DFT results

- tetragonal Bi$_2$O$_2$BrI (P4mm, no. 99): HSE06+D3(BJ) calculated minimum direct energy gap 2.811 eV
- L12 Pt3Pb (Pm-3m): sX-LDA atomic volume 16.5 Å^3/atom; vs observed: volume = 16.71 Å³/atom (diffraction)
- monoclinic AgMgSe$_2$O$_6$ (C2/m, no. 12), uniaxial [100] strain of -1.2%: DFT-r2SCAN atomic volume 14.6 Å^3/atom
- cubic calcium hexafluorosilicate (Fm$\bar{3}$m, no. 225): DFT-r2SCAN lowest zone-center optical phonon frequency (negative if imaginary) -33.85 1/cm, relative permittivity ε$_r$ (electronic contribution, averaged over directions) 1.784, mean long-wavelength refractive index 1.335, n$_e$ − n$_o$ 0.000
- Pd3AgAu2O6 (P2/m): MACE-MPA-0 (machine-learned potential) G$_H$ 30.19 GPa, VRH-averaged elastic modulus E 83.40 GPa, maximum zone-centre phonon frequency ω$_{max}$ of the modelled cell 506.8 1/cm, energy of mixing ΔE$_{mix}$ (reference states: PdAgO$_2$ and PdAuO$_2$, both in space group Pmmm) -9.645 meV per atom, Voigt-Reuss-Hill Poisson ratio ν$_{VRH}$ 0.381, polycrystalline longitudinal sound velocity 4.160 km s⁻¹
- K2GeBr4 (C2/m): PET-MAD-S 1.6 (machine-learned potential) G$_H$ 10.44 GPa, VRH-averaged elastic modulus E 26.12 GPa, Voigt-Reuss-Hill Poisson ratio ν$_{VRH}$ 0.251, polycrystalline longitudinal sound velocity 2.994 km s⁻¹, aggregate shear-wave velocity V$_S$ 1.727 km s⁻¹, elastic-constant Debye temperature T$_D$ 180.0 K
- CsNaSeF6 (#149): DFT-PBEsol calculated minimum direct energy gap 4.549 eV
- AgZnGaSe3 (Cm): DFT-PBEsol ΔH$_f$ -0.48 eV atom⁻¹
- tetragonal sodium hydrosulfide (I4/m, no. 87): DFT-PBEsol atomic volume 16.6 Å^3/atom
- monoclinic VHfSi$_2$O$_7$ (C2, no. 5), under 1.5 GPa pressure: HISS calculated energy gap 4.41 eV
- orthorhombic SnSi$_4$C (Imm2, no. 44), under 4 GPa pressure: r2SCAN+SOC near-Fermi-level density of states (DOS, window half-width ≈ 0.2 eV) 0.146 states/eV per atom
- monoclinic Mg$_2$Ba$_3$As$_4$ (C2/m, no. 12), under 1.5 GPa pressure: DFT-PBEsol (remark: without LO-TO splitting) maximum zone-center phonon frequency (no LO-TO splitting) 274 1/cm
- Hf4TaW3Si4 (I-42m): DFT-PBEsol unit-cell edge length a 5.295 Å, c-axis length 14.34 Å, crystallographic density D$_x$ 12.88 g/cm3, average nearest-neighbor distance ⟨d$_{NN}$⟩ 2.669 Å, shortest Hf–X distance (X in the first shell) 2.715 Å, first-shell Hf bond distance (max.) 2.742 Å
- monoclinic RbGeH$_2$ (C2, no. 5): BEEF-vdW atomic volume 26.8 Å^3/atom
- GaAsS4 (#82): LDA (VWN) calculated energy gap 1.65 eV
- rhombohedral bismuth, (11$\bar{2}$0) in-plane biaxial strain of +1.6%, no out-of-plane cell relaxation: DFT-r2SCAN (remark: without LO-TO splitting) maximum zone-center phonon frequency (no LO-TO splitting) 114 1/cm; vs observed: unstrained Bi (rhombohedral (A7), R-3m): highest zone-centre phonon = 98 cm⁻¹ (Raman)